First-principles data

formula	space group	case	theory	remark	highest zone-center phonon frequency [cm⁻¹]	expt.
SnSi2	Imm2	on the lattice of GeSi2	GFN1-xTB (tight binding)	without LO-TO splitting	553	-
ordered Ge0.25Si0.75	Imm2, No. 44	+1.5% biaxial strain in the (010) plane, other dimensions held	Tersoff (force field)	without LO-TO splitting	507	Ge0.25Si0.75 (diamond-type random alloy, Fd-3m): highest zone-centre phonon = 502 cm⁻¹ (film, 300 K, Raman scattering)
Al3As2P	Imm2, No. 44	-	GFN1-xTB (tight binding)	without LO-TO splitting	404	-
tantalum niobium phosphide TaNb2P3	Immm, No. 71	-	MACE-MPA-0 (machine-learned potential)	without LO-TO splitting	332	-
GeIrRuSi	P4mm, No. 99	+0.5% biaxial strain in the (001) plane	SevenNet-l3i5 (machine-learned potential)	without LO-TO splitting	330	-
potassium scandium zirconium oxide KScZr2O6	Pmm2, No. 25	-	MACE-MPA-0 (machine-learned potential)	without LO-TO splitting	734	-
ordered Cd0.5Zn0.5Te	P-4m2, No. 115	-1.5% uniaxial strain along [100], other dimensions held	DFT-PBEsol	without LO-TO splitting	179	-
ordered Sr0.5Ca0.5PbO3	Imm2, No. 44	-	SevenNet-l3i5 (machine-learned potential)	without LO-TO splitting	548	-
tetragonal CsO2	I4/mmm, No. 139	-1.2% biaxial strain in the (001) plane	PET-OMAD-S (machine-learned potential)	without LO-TO splitting	1186	unstrained CsO2 (I4/mmm): highest zone-centre phonon = 1137 cm⁻¹ (300 K, Raman)
STeW	P-3m1, No. 164	-	SevenNet-0+D3(BJ) (machine-learned potential)	without LO-TO splitting	352	-
cobalt nickel silicide Co2NiSi6	I4/mmm, No. 139	-1% uniaxial strain along [100]	DFT-PBE	without LO-TO splitting	395	-
BiSbSeTe2	R3m, No. 160	-	optB88-vdW	without LO-TO splitting	162	-
strontium copper oxide SrCu2O3	Cmmm, No. 65	-	PET-OMat-S (machine-learned potential)	without LO-TO splitting	577	-
ReO3-type O3W	-	+1.2% uniaxial strain along [111]	MACE-MPA-0 (machine-learned potential)	without LO-TO splitting	583	-
ordered Na3OCl0.5I0.5	P4/mmm, No. 123	-	MACE-MPA-0 (machine-learned potential)	without LO-TO splitting	327	-
wurtzite AlN	-	-	DFT-PBEsol	without LO-TO splitting	712	AlN (F-43m): highest zone-centre phonon = 646 cm⁻¹ (film, infrared spectroscopic ellipsometry)
ZnGeN2	P3m1	+1.5% biaxial strain in the (0001) plane	DFT-PBEsol	without LO-TO splitting	754	unstrained ZnGeN2 (Pna21): highest zone-centre phonon = 785.9 cm⁻¹ (single crystal, polarized micro-Raman)
Mn-Fe-Pt-Ni compound MnFe2Pt4Ni5	Pmm2, No. 25	-	SevenNet-l3i5 (machine-learned potential)	without LO-TO splitting	249	-
HfZrO4	P-4m2	-1.5% biaxial strain in the (001) plane	DFT-PBE	without LO-TO splitting	672	-
Ge7SeTe6	R3	-	PET-MAD-S 1.6 (machine-learned potential)	without LO-TO splitting	178	-
MgZn3O4	P3m1	+2.4% biaxial strain in the (11-20) plane, other dimensions held	rigid-ion Morse (force field)	without LO-TO splitting	641	-
Br2K5N	P4/mmm, No. 123	-	SevenNet-0 (machine-learned potential)	without LO-TO splitting	170	-
BaCaSn2O6	Pmm2	-	SevenNet-l3i5 (machine-learned potential)	without LO-TO splitting	715	-
MoSSe3Ti	P3m1, No. 156	-	GFN1-xTB (tight binding)	doubtful: it relaxed to a cell whose proportions differ from the given one's by over 8%; without LO-TO splitting	349	-
ScGaO3	R32	-	DFT-PBE	without LO-TO splitting	625	-
cubic GaP	-	+4.5% shear strain between [110] and [001]	PET-MAD-S 1.6 (machine-learned potential)	without LO-TO splitting	361	unstrained GaP (zinc blende, F-43m): highest zone-centre phonon = 367 cm⁻¹ (Raman spectroscopy)
AsBrZn2	R3m, No. 160	+1.5% uniaxial strain along [11-20]	PET-OMAD-S (machine-learned potential)	without LO-TO splitting	268	-
K2PtCl4	P4/mmm	-	PET-OMAD-S (machine-learned potential)	without LO-TO splitting	334	highest zone-centre phonon = 333 cm⁻¹ (powder, Raman)
zinc-blende GaSb	-	-2% biaxial strain in the (001) plane	DFT-PBE	without LO-TO splitting	217	GaSb (F-43m): highest zone-centre phonon = 226 cm⁻¹ (by Raman scattering, on a bulk sample)
Sn2SeS3	-	sheet, +0.75% biaxial strain in its plane	PET-OMat-S (machine-learned potential)	without LO-TO splitting	327	-
In2Al5As5Sb2	R3m	-	PET-OMAD-S (machine-learned potential)	without LO-TO splitting	361	-
anti-K2NiF4-type Ca4OSb2	-	+0.8% biaxial strain in the (001) plane	DFT-PBEsol	without LO-TO splitting	329	-